Na2ZnCl4 (Fd-3m, no. 227)
functional: hybrid DFT (HSE06)
calculated band-gap energy: 5.70 eV

KLaSnO4 (P-42_1m, no. 113)
functional: DFT (r2SCAN)
total magnetic moment per atom: 0.00 μB per atom

Sc2O2Se (P-3m1), (11-20) surface
functional: r2SCAN+rVV10
ionisation energy IE at the slab's level of DFT: 4.37 eV
χ (same functional as the slab calculation): 2.96 eV

PbTiO3 (P4mm)
functional: DFT (LDA)
ΔH_f: -2.62 eV per atom
experiment: formation enthalpy = -1194 kJ/mol (298 K, Kubaschewski's thermochemical tables)

Sr3PO4N (Cc, no. 9)
functional: an estimate of Eu²⁺'s light (r2SCAN+U ΔSCF and a learned potential's force constants, scaled to measurement)
estimated Eu²⁺ 5d–4f emission energy: 2.04 eV

K2ZrO3 (Cmcm, no. 63)
functional: r2SCAN+rVV10
total magnetic moment per atom: 0.00 μB per atom

Li3Mg2TaO6 (C2/m)
functional: DFT (r2SCAN)
D_calc: 5.10 g/cc
formation energy ΔE_cp relative to the most competing phases: 16 meV atom⁻¹
crystal binding energy relative to isolated atoms: 5.54 eV per atom

CsI (Fm-3m, no. 225)
functional: r2SCAN+rVV10
atomic volume: 56.7 A^3/atom
experiment: CsI (Pm-3m): volume = 47.62 Å³/atom (diffraction)

rock-salt ThC (Fm-3m)
functional: DFT (r2SCAN)
D_calc: 10.51 g/cc
formation energy ΔE_cp relative to the most competing phases: -2 meV atom⁻¹
crystal binding energy relative to isolated atoms: 7.19 eV per atom
electronic density of states at the Fermi level N(E_F): 0.40 per eV per atom
experiment: density = 10.62 g/cm³ (B1), cohesive energy = 1435 kJ/mol (heats of formation)

0.8-µm-thick In4AsP3 layer doped at 1 × 10¹⁵ cm⁻³
functional: VASP (PBE)
BV: 21.6 V
common logarithm of the tunnelling current at the onset of breakdown: 4.37 A/cm²
electron ionization threshold energy: 2.70 eV
electron drift velocity at the breakdown field: 0.600 10⁷ cm/s
E(α_p = 10⁴ cm⁻¹): 0.256 MV/cm

VO(AsO4) (P4/n, no. 85)
functional: r2SCAN+rVV10
total magnetic moment per atom: 0.00 μB per atom

Tl8Sm7InSe16 (C2/m), no spin
functional: r2SCAN+rVV10
atomic volume: 29.4 A^3/atom

La3Mg3Ni2Al(10-12) (P-62m, no. 189), NSP calculation
functional: DFT (r2SCAN)
electron work function: 3.15 eV

Ba2MnTeO6 (Fm-3m, no. 225)
functional: r2SCAN+U
total magnetic moment per atom: 0.00 μB per atom

K4FeCrO8 (Pmn21)
functional: r2SCAN+U
remark: the magnetic order is undecided
maximum on-site magnetic moment: 1.43 μB
volume magnetization μ_0M: 0.10 T
ferromagnetic stabilization energy relative to the lowest competing magnetic order: 0.0 meV per magnetic atom

Ta2As (P4/nmm)
functional: DFT (r2SCAN)
atomic volume: 17.8 A^3/atom

AcRhGe(001) (P4/nmm, no. 129)
functional: DFT (r2SCAN)
electron work function: 2.61 eV

HgSnAs2 (I-42d, no. 122)
functional: hybrid DFT (HSE06)
calculated band-gap energy: 0.00 eV

InGa(BO3)2 (P312)
functional: r2SCAN+rVV10
ΔH_f: -2.30 eV per atom

L12 TaIr3
functional: DFT-PBE
D_calc: 20.84 g/cc
crystal binding energy relative to isolated atoms: 8.22 eV per atom
electronic density of states at the Fermi level N(E_F): 0.33 per eV per atom
experiment: density = 20.6 g/cm³ (approximate)

Li2PtGa (F-43m, no. 216)
functional: r2SCAN+rVV10
calculated band-gap energy: 0.00 eV

LiYF4 (I4_1/a, no. 88)
functional: DFT (r2SCAN)
ΔH_f: -4.07 eV per atom

RaBaCu4O4 (I-4m2, no. 119)
functional: DFT (r2SCAN)
ΔH_f: -1.46 eV per atom

TaOCl2 (C2/m)
functional: r2SCAN+rVV10
atomic volume: 19.9 A^3/atom

alpha-CsPbI3 (Pm-3m, no. 221)
functional: r2SCAN+rVV10
D_calc: 4.86 g/cc
formation energy ΔE_cp relative to the most competing phases: 59 meV atom⁻¹
crystal binding energy relative to isolated atoms: 2.79 eV per atom

BaAlBO4 (P63)
functional: DFT (r2SCAN)
ΔH_f: -3.08 eV per atom

TiV2Ru5Ge2 (I4/mmm)
functional: DFT (r2SCAN)
D_calc: 9.82 g/cc
formation energy ΔE_cp relative to the most competing phases: 0 meV atom⁻¹
crystal binding energy relative to isolated atoms: 5.87 eV per atom
electronic density of states at the Fermi level N(E_F): 0.27 per eV per atom

BaIr2Al2 (P4/nmm), (100) surface
functional: DFT-PBE
surface energy: 1.13 J m⁻²

Ca3SbAs (Pnma), interstitial H
functional: r2SCAN, against HSE06's band edges
donor depth below E_c: 1.27 eV
acceptor level of interstitial hydrogen above the valence-band maximum: 0.28 eV
depth of the deepest CTL from the closest band edge: 0.28 eV

Li2MoO4 (Fd-3m, no. 227)
functional: DFT (r2SCAN)
bulk elastic modulus: 73 GPa

GaN containing 10^18 Mg atoms/cm³, grown at 1050 °C and anion richness 1 (0 = anion-poor, 1 = anion-rich)
functional: our DFT code (r2SCAN)
electronic chemical potential μ_e at T = 300 K: 0.171 eV
acceptor level E_A: 0.218 eV

PbCdF6 (R-3)
functional: DFT (r2SCAN)
total magnetic moment per atom: 0.00 μB per atom